Computed values

crystal; space group; expt.; method; birefringence magnitude; optical index n
SrAl₂O₄; No. 5; SrAl2O4 (P21): refractive index = 1.663 (at 589 nm, greatest principal value); r²SCAN, of the electrons alone, at long wavelengths; 0.020; 1.659
Sr(ClO₃)₂; No. 4; -; r²SCAN, of the electrons alone, at long wavelengths; 0.140; 1.564
β-B2O3; Cmc21; "B2O3 (amorphous): refractive index = 1.485 (at 589 nm); B2O3 (hexagonal, P3121): size of the birefringence = 0.033"; r²SCAN, of the electrons alone, at long wavelengths; 0.030; 1.700
BaCdGeS₄; No. 40; -; r²SCAN, of the electrons alone, at long wavelengths; 0.197; 2.195
YAuO₂; No. 166; -; r²SCANh, of the electrons alone, at long wavelengths; 0.110; 2.204
Li₂CuTaTe₂S₂; No. 35; -; HSE06, of the electrons alone, at long wavelengths; 0.289; 2.050
MoTe₂; No. 160; "MoTe2 (2H, P63/mmc): refractive index = 4.84 (at 1550 nm, in the basal plane, spectroscopic ellipsometry); MoTe2 (P63/mmc): size of the birefringence = 1.54 (roughly, negative, for light of 1,550 nm, by spectroscopic ellipsometry, on exfoliated multilayer flakes)"; HSE06+D3, of the electrons alone, at long wavelengths; 0.967; 4.074
Ba₂WO₅; No. 62; -; HSE06, of the electrons alone, at long wavelengths; 0.078; 1.985
TiSi₅O₁₂; No. 5; -; r²SCAN, of the electrons alone, at long wavelengths; 0.045; 1.608
2H-SiC; No. 186; "refractive index = 2.6686 (2H, at 500 nm); SiC (α (4H or 6H)): size of the birefringence = 0.043 (single crystal, at 589 nm)"; r²SCANh, of the electrons alone, at long wavelengths; 0.062; 2.529
CdZnTe2; I-42d; -; HSE06+D3, of the electrons alone, at long wavelengths; 0.020; 2.682
SiO₂; No. 5; "SiO2 (quartz, P3121): size of the birefringence = 0.009 (amethyst quartz); SiO2 (α-cristobalite): refractive index = 1.484 (single value)"; r²SCAN, of the electrons alone, at long wavelengths; 0.003; 1.468
SbS₂; No. 14; -; r²SCAN, of the electrons alone, at long wavelengths; 0.194; 3.295
Hf3TeS5; P31m; -; r²SCAN, of the electrons alone, at long wavelengths; 0.891; 2.915
ScTaO₄; No. 113; -; r²SCAN, of the electrons alone, at long wavelengths; 0.089; 2.195
V2Mo2O11; C2/m; -; r²SCAN+U, of the electrons alone, at long wavelengths; 0.639; 2.387
NaAgIn₂O₄; No. 194; -; r²SCAN, of the electrons alone, at long wavelengths; 0.184; 2.085
SrGa₂O₄; No. 11; -; r²SCANh, of the electrons alone, at long wavelengths; 0.033; 1.861
Sr₃CaB₈O₁₆; No. 3; -; r²SCAN, of the electrons alone, at long wavelengths; 0.139; 1.631
RbTlEr₄Ta₂W₄O₂₄; No. 3; -; PBE0, of the electrons alone, at long wavelengths; 0.083; 1.986
ZnBe₄(CN₂)₅; No. 82; -; r²SCANh, of the electrons alone, at long wavelengths; 0.619; 1.860
GeSbSe2F; C2/m; -; HSE06+D3, of the electrons alone, at long wavelengths; 0.693; 3.194
CaOs2O6; P-31m; -; HSE06, on the structure from r²SCAN, of the electrons alone, at long wavelengths; 0.837; 2.410
BaZnO2; P3121; -; r²SCAN, of the electrons alone, at long wavelengths; 0.012; 1.968